Crystal, System, Method, Computed widest gap near the Fermi level [eV], Computed gap between filled and empty levels [eV], measured
fluorite calcium fluoride, "Cd dopant on a Ca site (Cd_Ca), substituted fraction x = 1/16", GGA-PBEsol, 6.168, 6.168, undoped CaF2 (Fm-3m): band gap 12.0 eV